First-principles data

We ran PET-MAD-S 1.6 (machine-learned potential) on ordered SnS₀.₂₅Se₁.₇₅ in #5 and found that its volume is 31.2 Å³/atom.

We ran PBEsol on Cu₃In₂AlO₆ in #12 and found that its lattice constant a is 11.55 Å, its lattice constant b is 3.137 Å and its lattice constant c is 9.386 Å.

We ran LDA on a neutral H interstitial in W2B in I4/mcm (24-atom cell) and found that its density of states within about 0.4 eV of the Fermi level is 0.530 states/eV per atom.

We ran PET-MAD-S 1.6 (machine-learned potential) on the (11-20) surface of GeSi3C3Sn in P3m1 (5.0 Å film) and found that its surface energy is 1.34 J/m2.

When Te on the Se site (TeSe) in pyrite-type cobalt diselenide (12.5% Te doping) is calculated with PBE, the density of states within about 0.4 eV of the Fermi level is 0.597 states/eV per atom, the spin polarisation near the Fermi level is 10.79 %, the net spin moment of the cell is 2.85 μB and the largest spin moment on one atom is 0.902 μB.

When NaLiB2O4 in Pc is calculated with HSE06, the computed band gap is 6.75 eV.

When Na₃LiAgCl₃Br₂ in #44 is calculated with PET-MAD-S 1.6 (machine-learned potential), the volume is 22.5 Å³/atom.

When N on the O site (NO) in alpha-quartz germania (1/18 substitution) is calculated with PBEsol (remark: doubtful), the largest spin moment on one atom is 0.594 μB.

We ran PBE on C40 tantalum disilicide in #180 and found that its volume is 14.7 Å³/atom. Experiment gives it a volume of 14.47 Å³/atom (diffraction).

We ran PBE on the (10-10) surface of PdNiSi in P-62m (21.3 Å film) and found that its surface energy is 1.70 J/m2.

When the (100) face of Ti₂Mo₃ in #12 (t_film = 19.0 Å) is calculated with PBEsol, the density of states within about 0.2 eV of the Fermi level is 1.062 states/eV per atom.

When NbMo2 in P-3m1 is calculated with revTPSS, the density of states within about 0.4 eV of the Fermi level is 0.553 states/eV per atom.

When neutral antisite Al on the In sublattice (AlIn) in In₂GaAlO₆ in #187 (30-atom host supercell) is calculated with HSE06@PBE, the computed widest gap near the Fermi level is 3.429 eV and the computed gap between filled and empty levels is 3.429 eV.

When As on the Se site (AsSe) (site 5 of 5) in a sheet of Ga₆Se₅S (1/15 substitution) is calculated with PBE+D3(BJ) (remark: doubtful), the ionization energy is 5.30 eV.

We ran HSE06@PBE on a thin film exposing the (111) face of sodium sulphide (Na₂S) (~11 Å thick, outermost Na replaced by Ag) and found that its ionization energy is 6.11 eV.

We ran PBEsol on a 2D sheet of ZrSnSe₂Te₂ in #6 (2-layer-thick film) and found that its density of states within about 0.2 eV of the Fermi level is 0.270 states/eV per atom.

When the (010) face of Ga₂AlP₂As in #8 (t_film = 3.9 Å) is calculated with PBE, the electron affinity is 3.71 eV.

We ran PBE0@PBE on the (110) face of 3C-silicon carbide (film thickness: 9.3 Å, termination: H) and found that its electron affinity is 2.47 eV.

When a neutral vacancy on the Te sublattice (VTe) in Sb₂Se₂Te in #166 (35-atom simulation cell, with respect to the elemental phases) is calculated with PET-MAD-S 1.6+D3(BJ) (machine-learned potential), the defect formation energy is 1.36 eV.

When the (010) face of La₂PtAu in #38 (t_film = 5.9 Å) is calculated with optB88-vdW, the work function is 2.61 eV.

When a thin film exposing the (001) face of titanium disilicide (TiSi₂) (~8 Å thick, outermost Ti replaced by Zr) is calculated with PBEsol, the work function is 3.50 eV.

We ran PBE on Zr₃WO₈ in #115 and found that its density of states within about 0.4 eV of the Fermi level is 0.307 states/eV per atom.

We ran PBE on the (001) face of Pd₂Ni₃ in #71 (t_film = 20.3 Å) and found that its net moment is 0.57 μB/atom.

We ran PBE on the (100) surface of NiB in Cmcm (7.2 Å film) and found that its density of states within about 0.2 eV of the Fermi level is 0.326 states/eV per atom.